{"formula": "hexagonal ScNi5", "sg": "P6/mmm, #191", "case": "-2.4% uniaxial strain along [0001], other dimensions held", "xc": "DFT (PBE)", "density of states within about 0.2 eV of the Fermi energy [states/eV per atom]": 0.984, "spin polarisation in the vicinity of the Fermi level [%]": -23.52, "largest local spin magnetic moment μ_spin [μB]": 0.386, "energy relative to the unstrained structure [meV atom⁻¹]": 8.581, "uniaxial stress (tension positive) [GPa]": -8.521}
{"formula": "CoNi2Cu", "sg": "I-4m2", "xc": "EAM (force field)", "G_VRH [GPa]": 75.26, "Young's modulus E in the Hill approximation [GPa]": 196.4, "C11 [GPa]": 224.0, "C12 [GPa]": 140.9, "C13 [GPa]": 139.8, "C33 [GPa]": 222.3}
{"formula": "tetragonal Zr2CN", "sg": "P4/mmm, #123", "case": "+2.25% uniaxial strain along [100], other dimensions held", "xc": "PET-MAD-S 1.6 (machine-learned potential)", "energy relative to the unstrained structure [meV atom⁻¹]": 7.676, "uniaxial stress (tension positive) [GPa]": 8.669}
{"formula": "cubic KLaTi2O6", "sg": "Fm-3m, #225", "xc": "r2SCAN meta-GGA", "unit cell dimension a [angstrom]": 7.803, "density [g cm⁻³]": 5.170, "mean nearest-neighbor separation [angstrom]": 2.112}
{"formula": "trigonal MgZn2O3", "sg": "P3m1, #156", "experiment": "MgZn2O3 (alloy, P63mc): band gap 3.99 eV (film, optical transmission)", "xc": "HSE06@PBE", "theoretical E_gap [eV]": 3.0}
{"formula": "trigonal ordered CuSn0.5Si0.5O2", "sg": "P-3m1, #164", "xc": "SevenNet-l3i5 (machine-learned potential)", "C44 [GPa]": 27.17}
{"formula": "rock salt GaN", "case": "+0.8% uniaxial strain along [111]", "experiment": "unstrained GaN (P63mc): volume 11.52 Å³/atom (diffraction)", "xc": "DFT-LDA", "mean atomic volume [Å3/atom]": 9}
{"formula": "rhombohedral TiCrCo2Sb2", "sg": "R3m, #160", "case": "+1.5% uniaxial strain along [11-20], other dimensions held", "xc": "vdW-DF", "magnetic moment per atom [μ_B/atom]": 0.3}
{"formula": "orthorhombic ordered Sn0.25Si0.25Ge0.5", "sg": "Pmm2, #25", "case": "at 3 GPa", "xc": "GFN1-xTB (tight binding)", "mean atomic volume [Å3/atom]": 25}
{"formula": "LuNbO4", "sg": "P-4m2", "xc": "MACE-MPA-0 (machine-learned potential)", "remark": "without LO-TO splitting", "top zone-centre optical mode [1/cm]": 629}
{"formula": "rhombohedral Ge5C3", "sg": "R3m, #160", "case": "at 2 GPa", "xc": "GFN1-xTB (tight binding)", "remark": "doubtful: it relaxed to a cell whose proportions differ from the given one's by over 8%", "mean atomic volume [Å3/atom]": 15}
{"formula": "hexagonal Ac3Si", "sg": "P63/mmc, #194", "xc": "r2SCAN meta-GGA", "mean atomic volume [Å3/atom]": 34}
{"formula": "orthorhombic MgSn2O5", "sg": "Cmcm, #63", "case": "-1% uniaxial strain along [010]", "xc": "DFT (PBEsol)", "electron effective mass [m₀]": 0.28}
{"formula": "orthorhombic As3N5", "sg": "Imm2, #44", "xc": "r2SCAN meta-GGA", "orientationally averaged effective hole mass (harmonic average) [m₀]": 1.388}
{"formula": "tetragonal SrCuNiAs2", "sg": "I-4m2, #119", "case": "+2.25% biaxial strain in the (110) plane", "xc": "DFT (PBEsol)", "unit cell dimension a [angstrom]": 4.140, "c-axis length [angstrom]": 10.56, "density [g cm⁻³]": 6.607, "mean nearest-neighbor separation [angstrom]": 2.565, "shortest Ni nearest-neighbour distance [angstrom]": 2.407, "longest Ni–neighbour distance in the first coordination sphere [angstrom]": 2.407}
{"formula": "ZnS", "sg": "P63/mmc", "experiment": "ZnS (4-layer polytype, P63mc): volume 19.81 Å³/atom (diffraction)", "xc": "vdW-DF-cx", "mean atomic volume [Å3/atom]": 16}
{"formula": "orthorhombic VWO5", "sg": "Pmn21, #31", "xc": "CHGNet 0.3.0 (machine-learned potential)", "lowest optical phonon frequency at Γ (imaginary shown as negative) [1/cm]": 23.41}
{"formula": "TaAg", "sg": "Cmmm", "xc": "AM05", "mean atomic volume [Å3/atom]": 17}
{"formula": "CsCl-type NiMn", "case": "at 8 GPa", "xc": "r2SCAN meta-GGA", "magnetic moment per atom [μ_B/atom]": 2.3}
{"formula": "AlIn4GaSe6", "case": "free-standing 2D crystal", "xc": "DFT (PBE)", "remark": "doubtful", "electron affinity (EA) [eV]": 4.3}
{"formula": "monoclinic Sn3Ge2Si", "sg": "Cm, #8", "case": "-3.6% uniaxial strain along [100], other dimensions held", "xc": "GFN1-xTB (tight binding)", "energy relative to the unstrained structure [meV atom⁻¹]": 11.34, "uniaxial stress (tension positive) [GPa]": -3.622}
{"formula": "orthorhombic Li2Ag2VO4", "sg": "Amm2, #38", "xc": "PBE+U", "mean atomic volume [Å3/atom]": 15}
{"formula": "trigonal YGaN2", "sg": "P3m1, #156", "case": "-2.4% biaxial strain in the (0001) plane", "xc": "HSE06 hybrid DFT", "theoretical E_gap [eV]": 2.2}
{"formula": "cubic Ga4N", "sg": "Pm-3m, #221", "case": "on the lattice of Ni4N", "xc": "DFT (PBE)", "theoretical E_gap [eV]": 0.0}